crystal	space group	case	theory	result	expt.
defect chalcopyrite zinc aluminum selenide	-	-	PET-OMAD-S+D3(BJ) (machine-learned potential)	mean lattice thermal conductivity at 300 K 6.739 W/(m K); lattice thermal conductivity across the c axis at 300 K 6.594 W/(m K); lattice thermal conductivity along the c axis at 300 K 7.030 W/(m K); mean lattice thermal conductivity at 300 K with a single isotope of each element 6.982 W/(m K)	-
Mg3Sb2	P-3m1	-	HSE06@PBE	calculated band gap 0.65 eV	band gap = 0.82 eV (0 K)
TiSiC2	R3m	+2% biaxial strain in the (0001) plane	PET-MAD-S 1.6+D3(BJ) (machine-learned potential)	volume 11.9 Å³ per atom	-
AlN2Sc	P3m1	-4.5% biaxial strain in the (0001) plane	DFT (LDA)	calculated smallest direct gap 2.717 eV	-
AlGaP2	R3m	-	DFT-PBEsol	density 3.250 g/cm³; mean distance to the nearest neighbour 2.360 Å; lattice constant a 3.856 Å; lattice constant c 18.89 Å; mean distance from the Al site to its 4 nearest neighbours 2.361 Å	-
cubic SrF2	Fm-3m	-2.4% biaxial strain in the (001) plane	PET-OMat-S (machine-learned potential)	volume 16.3 Å³ per atom	unstrained SrF2 (Fm-3m): volume = 16.26 Å³/atom (diffraction)
PbSi3O8	Immm	-	PBEsol0	calculated band gap 4.53 eV	-
A15 Nb3Pb	Pm-3n	-	DFT-PBEsol	bulk modulus 170 GPa	-
Al2As2BSb	I-4m2	-	DFT-PBE	volume 22.1 Å³ per atom	-
rock-salt calcium monotelluride	Fm-3m	-	DFT-PBEsol	shear modulus (Hill average) 25.64 GPa; Young's modulus (Hill average) 63.57 GPa; elastic constant C11 94.66 GPa; elastic constant C12 13.75 GPa; elastic constant C44 18.73 GPa; highest zone-centre vibration of the computed cell 171.4 cm⁻¹	-
B1 magnesium monosulfide	-	-1% biaxial strain in the (001) plane	PBE+D3(BJ)	mean electron mass 0.34 electron masses	-
body-centered cubic columbium	-	-	DFT-PBEsol	volume 17.5 Å³ per atom	volume = 18.07 Å³/atom (diffraction)